{"compound": "orthorhombic Be2Cd3STe4", "space_group": "Imm2", "method": "HSE06", "calculated bandgap energy [eV]": 1.81}
{"compound": "orthorhombic BaAg2SnS4 (barium silver tin sulfide)", "space_group": "I222", "system": "uniaxial ε_[010] = -3.6%, ε⊥ = 0", "method": "GW (G₀W₀@HSE06)", "calculated Eg^dir [eV]": 2.434}
{"compound": "tetragonal MgCd4SeS4", "space_group": "I-4", "method": "PET-OMAD-S+D3(BJ) (machine-learned potential)", "E_f [eV per atom]": -0.79}
{"compound": "rhombohedral CaHgAsCl", "space_group": "R-3m", "method": "LDA", "Voigt–Reuss–Hill shear modulus [GPa]": 19.80, "isotropic Young's modulus in the Voigt–Reuss–Hill (VRH) scheme [GPa]": 53.63, "elastic stiffness constant C11 [GPa]": 100.6, "elastic stiffness constant C12 [GPa]": 55.81, "elastic stiffness constant C13 [GPa]": 43.11, "elastic stiffness constant C33 [GPa]": 77.09}
{"compound": "tetragonal Rb2MgI4 (rubidium magnesium iodide)", "space_group": "I4/mmm", "method": "LDA", "directionally averaged hole effective mass (harmonic mean) [m₀]": 1.384}
{"compound": "monoclinic Ag2VPO6", "space_group": "C2/m", "system": "at p = 4 GPa", "method": "r²SCAN", "remark": "without LO-TO splitting", "top zone-centre optical mode [cm⁻¹]": 1085}
{"compound": "ScGaN2", "space_group": "P2/m", "method": "HSE06", "E_f [eV per atom]": -1.05}
{"compound": "Zr2InN", "space_group": "P63/mmc", "system": "+1.5% biaxial strain in the (0001) plane", "method": "HSE06", "calculated bandgap energy [eV]": 0.00}
{"compound": "monoclinic CsI2 (cesium iodide)", "space_group": "C2/m", "system": "+1% (100) biaxial strain", "method": "DD-r2SCANH", "calculated bandgap energy [eV]": 3.25}
{"compound": "chalcopyrite magnesium silicon phosphide", "space_group": "I-42d", "method": "LDA (VWN)", "calculated bandgap energy [eV]": 1.22, "observed": "band gap 2.2 eV"}
{"compound": "orthorhombic thallium oxychloride", "space_group": "Pmmn", "method": "MACE-MPA-0+D3(BJ) (machine-learned potential)", "volume [Å³ per atom]": 20.5}
{"compound": "tetragonal Au2CdSnSe4 (gold cadmium tin selenide)", "space_group": "I-42m", "method": "SevenNet-l3i5 (machine-learned potential)", "volume [Å³ per atom]": 29.2}
{"compound": "rhombohedral GeBiTe3", "space_group": "R-3", "system": "+4.5% [1-100] uniaxial strain", "method": "HSE06+D3(BJ)", "calculated Eg^dir [eV]": 0.461, "energy difference ΔE with respect to the unstrained lattice [meV/atom]": 8.778, "uniaxial stress σ (positive in tension) [GPa]": 1.948}
{"compound": "Au3AgZn4", "space_group": "R-3m", "system": "+1.12% shear strain between [0001] and [11-20]", "method": "r2SCAN+D3(BJ)-ATM+SOC", "calculated bandgap energy [eV]": 0.00}
{"compound": "WP", "space_group": "P-6m2", "method": "vdW-DF3-opt2", "calculated bandgap energy [eV]": 0.00, "observed": "WP (B31, Pnma): band gap 0 eV (a metal, no gap)"}
{"compound": "LiCuInAlTe2S2", "space_group": "P1", "method": "PBEsol", "remark": "doubtful", "static k value": 10.8}
{"compound": "tetragonal Zn-Mn-Sn compound ZnMnSn", "space_group": "P4/nmm", "system": "using the MgMnSn cell parameters", "method": "r²SCAN", "remark": "without LO-TO splitting", "top zone-centre optical mode [cm⁻¹]": 162}
{"compound": "Ca4ZnO5", "space_group": "I4", "method": "HISS", "frequency of the lowest Γ-point optical mode (negative values denote imaginary frequencies) [cm⁻¹]": 103.0}
{"compound": "alpha-ThSi2-type lanthanum digermanide", "system": "+1.5% [001] uniaxial strain", "method": "HSE06", "volume [Å³ per atom]": 24.1}
{"compound": "hexagonal TaInS2 (tantalum indium sulfide)", "space_group": "P-6m2", "system": "+1.2% [0001] uniaxial strain", "method": "r²SCAN", "(ρλ)_ab [10⁻¹⁶ Ω m²]": 17.60, "ρλ along the c-axis [10⁻¹⁶ Ω m²]": 35.47, "energy difference ΔE with respect to the unstrained lattice [meV/atom]": 1.321, "uniaxial stress σ (positive in tension) [GPa]": 1.481}
{"compound": "orthorhombic ordered In0.25Ga0.75As", "space_group": "Pmm2", "method": "PBEsol", "volume [Å³ per atom]": 23.9}
{"compound": "tetragonal LiAgAl2Te4 (lithium silver aluminum telluride)", "space_group": "I-42m", "method": "BEEF-vdW", "remark": "doubtful", "directionally averaged hole effective mass (harmonic mean) [m₀]": 0.415}
{"compound": "orthorhombic Co2PdNi3As3 (cobalt palladium nickel arsenide)", "space_group": "Amm2", "method": "TM", "E_f [eV per atom]": -0.30}
{"compound": "rhombohedral tellurium", "space_group": "R-3", "system": "at p = 0.5 GPa", "method": "HSE06", "a-axis lattice constant [Å]": 12.26, "unit cell dimension c [Å]": 4.968, "mass per unit volume [g/cc]": 5.900, "mean distance to the closest neighbouring atom [Å]": 2.792, "shortest center-to-vertex distance in the Te coordination polyhedron [Å]": 2.792, "first-shell Te bond distance (max.) [Å]": 3.570, "observed": "Te (metallic, P3121) at ambient pressure: density 6.25 g/cm³ (293 K)"}